DFT results

Crystal & Space group & Case & Method & Result & observed \\
\hline
Ag$_{2}$ZnSiO$_{4}$ & I$\bar{4}$ & - & HSE & volume 13 Å³/atom & Ag2ZnSiO4 (Pc): volume 12.98 Å³/atom (diffraction) \\
barium hexaboride & Pm$\bar{3}$m & (110)-oriented surface & r²SCAN & surface energy 2.3 J/m2 & - \\
FeSbTe & P2$_{1}$/c & (100)-oriented surface & r²SCAN & surface energy 0.5 J/m2 & - \\
Li$_{3}$Ti$_{2}$V$_{3}$O$_{10}$ & P$\bar{1}$ & - & HSE & largest atomic moment 1.51 μB; magnetisation 0.00 T; lead of parallel spins over the best other order -26 meV per magnetic atom & - \\
Nb3GaN & Cmcm & (131) surface & r²SCAN & surface energy 2.1 J/m2 & - \\
CuNbO$_{3}$ & C2/m & (11$\bar{1}$)-oriented surface & GGA-PBEsol & surface energy 0.6 J/m2 & - \\
Cr5Ga & Cmmm & - & r²SCAN & magnetic moment 0.5 μB/atom & - \\
La2Pd5Cu5 & Cmmm & - & r²SCAN & calculated band gap 0.0 eV & - \\
PaFeAl & C2/m & (010)-oriented surface, spin polarisation off & r²SCAN & surface energy 1.6 J/m2 & - \\
Ca5Al2Sb6 & Pbam & - & r²SCAN & shear modulus 26 GPa; Young's modulus 65 GPa & shear modulus 24.8 GPa (speed of sound) \\
CrGe7As8Te20 & P1 & - & r2SCAN+rVV10 & density 6.24 g/cm³; energy above competing phases 46 meV/atom; cohesive energy 2.99 eV/atom & - \\
cubic perovskite cesium calcium fluoride & - & - & r2SCAN+rVV10 & density 4.22 g/cm³; energy above competing phases -12 meV/atom; cohesive energy 4.92 eV/atom & - \\